DFT results

| Formula | Symmetry | System | expt. | Theory | Volume [Å³/atom] |
|---|---|---|---|---|---|
| Li2La2Ti3O10 | I4/mmm | at 12 GPa | - | PBEsol | 10.3 |
| BaSrZrSnO6 | P4/nmm | - | - | rigid-ion Morse (force field) | 14.2 |
| rock-salt InTe | - | pressurized to 4.5 GPa | InTe (Fm-3m) at ambient pressure: volume = 29.22 Å³/atom (diffraction) | PBE+D3 | 27.7 |
| Ti2NbVO8 | C2/m | pressurized to 6 GPa | - | LDA | 10.1 |
| CaVGe2O7 | Ama2 | - | - | PBE+U | 14.0 |
| chalcopyrite CuInSe2 | I-42d | biaxially strained by -1.5% in the (001) plane | unstrained CuInSe2 (I-42d): volume = 24.30 Å³/atom (293 K, diffraction) | SevenNet-0 (machine-learned potential) | 25.2 |
| Sc3AlO6 | Cm | under uniaxial strain of -1.6% in the [010] direction | - | PBE | 11.5 |
| L10 TiRh | - | biaxially strained by -2% in the (110) plane | unstrained TiRh (P4/mmm): volume = 14.95 Å³/atom (diffraction) | PBE | 14.7 |
| HfZrGe2O8 | Pmmm | -1% biaxial strain in the (001) plane | - | PET-OMAD-S+D3(BJ) (machine-learned potential) | 10.8 |
| GeHfO4 | P63mc | P3m1 order with 100% unlike pairs | GeHfO4 (I41/a): volume = 10.34 Å³/atom (diffraction) | PBEsol | 25.3 |
| BaSrTi2O6 | Fm-3m | biaxially strained by -1.5% in the (001) plane | - | rigid-ion Morse (force field) | 12.3 |
| Li2SrNb2O7 | Cmcm | -1.5% uniaxial strain along [010] | unstrained Li2SrNb2O7 (Cmcm): volume = 11.74 Å³/atom (diffraction) | PBEsol | 11.6 |
| Si5GeN8 | Pm | +1.5% biaxial strain in the (001) plane | - | PET-MAD-S 1.6 (machine-learned potential) | 10.9 |
| TiPtSi | Pnma | biaxially strained by -0.8% in the (001) plane | - | PBE | 14.8 |
| SnBi2P2I2 | R3m | - | - | LDA | 28.1 |
| L10 MnGa | - | biaxially strained by +1.5% in the (001) plane | - | MACE-MPA-0 (machine-learned potential) | 14.0 |
| B2 TiPt | Pm-3m | - | volume = 16.26 Å³/atom (diffraction) | PBE | 16.1 |
| Sb2Se2Te | R3m | - | volume = 28.79 Å³/atom (diffraction) | PBE+D3(BJ) | 27.9 |
| Cr3FeSi4 | R3 | biaxially strained by +2.4% in the (0001) plane | - | PBE | 12.3 |
| Sn3SeTe2 | P-3m1 | - | - | PBEsol | 29.2 |
| AgNiF4 | P2_1/c | - | - | PBE+U | 13.2 |
| CdPb3O4 | P4mm | - | - | PBE+D3(BJ) | 19.0 |
| Cd2AsCl | P3m1 | biaxially strained by +2% in the (0001) plane | - | optB86b-vdW | 29.9 |
| SrCaZr2O6 | I-42m | under uniaxial strain of +1% in the [001] direction | - | rigid-ion Morse (force field) | 13.8 |
| ScFe2 | Fd-3m | - | volume = 14.53 Å³/atom (diffraction) | PBE | 14.0 |
| HfW3C2 | P6_3/mmc | biaxially strained by -1% in the (0001) plane | - | PBEsol | 13.0 |
| SrV4O10 | P-1 | - | - | PBE+U | 13.5 |
| Pb2ZrNbO6 | P4/mmm | pressurized to 10 GPa | - | PET-MAD-S 1.6 (machine-learned potential) | 13.1 |
| CrSb2 | Fdd2 | -1.5% biaxial strain in the (010) plane | unstrained CrSb2 (Pnnm): volume = 22.59 Å³/atom (diffraction) | PET-OMat-S (machine-learned potential) | 23.1 |
| Cs2TlGaBr3F3 | R3m | - | - | PBE | 29.3 |
| Ag2ZnO4 | I4_1/a | - | - | MACE-MPA-0 (machine-learned potential) | 12.1 |
| Ti2NbC2N | I4mm | under uniaxial strain of -3% in the [100] direction | - | PET-OMAD-S (machine-learned potential) | 10.0 |